Calculated properties

| Formula | Symmetry | Method | Volume [Å³/atom] | lab value |
|---|---|---|---|---|
| MnP-type WP | Pnma | GGA-PBEsol | 14.3 | volume 14.39 Å³/atom (diffraction) |
| AuAlSeS | Cm | SG4 | 20.6 | - |
| Zr4GaB | P4/mcc | DFT-LDA | 17.3 | - |
| Mo2N3 | Cm | r²SCAN | 10.8 | - |